[DFT (r2SCAN)] LiZrIrPb (F-43m): formation energy from the elements = -0.63 eV per atom
[DFT (r2SCAN)] Pd4AgGaP (P4/mmm), on the lattice of Pd4CuGaP: calculated band gap = 0.00 eV
[DFT (PBEsol)] RbTaAs₂ (I-42d) (remark: without LO-TO splitting): highest Γ-point phonon frequency = 305 1/cm
[PET-OMAD-S (machine-learned potential)] Cu2HgSnS2Se2 (Fmm2): compression modulus = 65 GPa
[DFT (r2SCAN)] Ga₂STe₂ (I4₁md): directionally averaged hole effective mass (harmonic mean) = 0.295 m_e
[PET-OMat-S (machine-learned potential)] ordered Zn₀.₂₅Hg₀.₇₅Se₀.₂₅Te₀.₇₅ (R3m): lowest zone-centre optic mode frequency (negative when imaginary) = 18.89 1/cm
[PET-MAD-S 1.6 (machine-learned potential)] CaHe₂HfF₆ (Fm-3m): atomic volume = 15.7 Å³/atom
[DFT (r2SCAN)] Hf₂N₂S (P-3m1), uniaxial [0001] strain of +2.25%, laterally clamped: E_strained − E_unstrained = 6.034 meV/atom, applied uniaxial stress (σ > 0 for tension) = 6.226 GPa
[DFT-LDA] Co₄NiPd₃Si₄ (I-42m): DOS within ~0.4 eV of E_F = 1.127 states/eV per atom, spin polarisation near the Fermi level = -8.62 %, largest atomic spin magnetic moment = 0.110 μB
[DFT (PBEsol)] LaMg₆Al₂ (P4/mmm) (remark: without LO-TO splitting): highest Γ-point phonon frequency = 374 1/cm
[DFT (r2SCAN)] ZrTaSnSe₆ (P3m1) (remark: doubtful: it includes the strain energy of another functional's geometry): formation energy from the elements = -0.93 eV per atom
[r²SCAN+D3(BJ)] Sc₂Si₄O₁₁ (P-1): lowest zone-centre optic mode frequency (negative when imaginary) = -135.3 1/cm
[vdW-DF2] ScAl3N4 (Pm), +3% biaxial strain in the (100) plane: calculated band gap = 3.16 eV
[CHGNet 0.3.0 (machine-learned potential)] ordered In₀.₅Ga₀.₅N (I-42d), (001) in-plane biaxial strain of +0.5%: E_strained − E_unstrained = 0.198 meV/atom, mean in-plane stress σ_∥ (positive = tensile) = 0.436 GPa
[hybrid DFT (HSE06)] SrS4 (P2/m) (remark: doubtful: it relaxed to a cell whose proportions differ from the given one's by over 8%): formation energy from the elements = -0.64 eV per atom
[DFT (PBEsol)] TaRuNi₄ (F-43m): spin polarisation near the Fermi level = -0.02 %, shear modulus (VRH average) = 129.4 GPa, polycrystalline Young's modulus (Hill) = 334.2 GPa, elastic tensor component C11 = 431.3 GPa, elastic tensor component C12 = 185.6 GPa, elastic tensor component C44 = 133.9 GPa
[hybrid DFT (HSE06)] PtAu₅ (Cmmm), (100) in-plane biaxial strain of -1.2%: calculated band gap = 0.00 eV
[r²SCAN+rVV10] AgTeF₆ (Fm-3m), +2.4% equibiaxial strain in (111), other strain components zero: DOS within ~0.2 eV of E_F = 0.198 states/eV per atom
[GFN1-xTB (tight binding)] titanium trisulphide (Cmcm), (010) in-plane biaxial strain of -1.5% (remark: doubtful: it relaxed to a cell whose proportions differ from the given one's by over 8%): atomic volume = 15.8 Å³/atom; vs experimental value: unstrained TiS3 (P21/m): volume = 18.12 Å³/atom (293 K, diffraction)
[PET-OMat-S (machine-learned potential)] Sr2BiCl (R-3m) (remark: without LO-TO splitting): highest Γ-point phonon frequency = 124 1/cm
[DFT (PBEsol)] titanite-type CaGe₂O₅ (C2/c), (001) in-plane biaxial strain of -2% (remark: without LO-TO splitting): highest Γ-point phonon frequency = 859 1/cm
[HSE12s] Sr₃FeCu₂O₆ (C2/m): magnetic moment per atom = 0.50 μB per atom
[r²SCAN+D3(BJ)] Y4SeS3Cl4 (Fmm2): formation energy from the elements = -2.56 eV per atom
[RS-DDH] MnNb2O6 (C2/m): calculated band gap = 3.70 eV
[rVV10] ordered ZrS₀.₅Se₁.₅ (P-3m1): formation energy from the elements = -1.41 eV per atom
[WC] nickel monoboride (Pnma) (remark: doubtful: it includes the strain energy of another functional's geometry): formation energy from the elements = -0.27 eV per atom; vs experimental value: NiB (Cmcm): formation enthalpy = -46 kJ/mol (quoted from thermochemical reference data)
[r²SCAN0] ordered HgSe₀.₂Te₀.₈ (Imm2): calculated band gap = 0.37 eV
[PET-OMat-S (machine-learned potential)] MnAuGa (P6₃/mmc): elastic tensor component C44 = 22.28 GPa, ν_VRH = 0.361, polycrystalline longitudinal elastic wave velocity v_l = 3.517 km/s, S-wave velocity of the polycrystalline material = 1.642 km/s, Θ_D (elastic) = 217.5 K
[DFT (r2SCAN)] ordered Cd₀.₂₅Hg₀.₂₅Zn₀.₅O (R3m): atomic volume = 14.1 Å³/atom
[DFT (r2SCAN)] SiC (Imm2), +3% biaxial strain in the (001) plane (remark: without LO-TO splitting): highest Γ-point phonon frequency = 805 1/cm; vs experimental value: unstrained SiC (3-layer polytype, F-43m): highest zone-centre phonon = 795 cm⁻¹ (Raman)
[DFT (r2SCAN)] Cu₁₀AgAu (C2/m): average distance from Au to its 12 nearest neighbors = 2.634 Å, average distance from Ag to its 12 nearest neighbors = 2.634 Å
[vdW-DF3-opt1] AuCu (Pmmn): atomic volume = 14.5 Å³/atom; vs experimental value: AuCu (P4/mmm): volume = 14.39 Å³/atom (diffraction)